1. Ti5Ir3 (P63/mcm), neutral N interstitial, 32-atom cell: BLYP density of states within about 0.4 eV of the Fermi level 1.046 states/eV per atom
2. O2Zr (001) (C2/m), 13.0-Å-thick slab: HISS+SOC electron affinity 3.2 eV [experiment: O2Zr (phase not stated): electron affinity = 2.5 eV]
3. AgAlSe2 (Pna21): HSE volume 25 Å³ per atom [experiment: AgAlSe2 (I-42d): volume = 23.83 Å³/atom (diffraction)]
4. BeBr4Cu2 (I-42m): PET-MAD-S 1.6 (machine-learned potential) (remark: without LO-TO splitting) top optical phonon 466 cm⁻¹
5. Zr2NiS4 (Cm), (010) surface, 3.6 Å film: r2SCAN+rVV10 surface energy 0.9 J/m²
6. GdKTe4 (P4/nbm): HSE12s net moment 1.2 μB per atom
7. MnMo2V6 (010) (C2/m), 6.4-Å-thick slab: HSE density of states within about 0.2 eV of the Fermi level 0.773 states/eV per atom
8. Ca2S4Sn (100) (Pbam), 10.6-Å-thick slab: GGA-PBEsol ionization potential 5.4 eV
9. 3R-MoS2, selenium substituting for molybdenum (Se_Mo), 1 out of 12: rVV10 substitution energy 5.6 eV
10. RbGdO2 (R-3m): r²SCAN largest spin moment on one atom 6.927 μB
11. Sc4AgCu (P4/mmm), Au substituting for Cu, 1 in 4: HSE substitution energy -1.3 eV
12. MgSe4TeZn4 (010) (Imm2), 8.2-Å-thick slab: DFT-LDA electron affinity 4.0 eV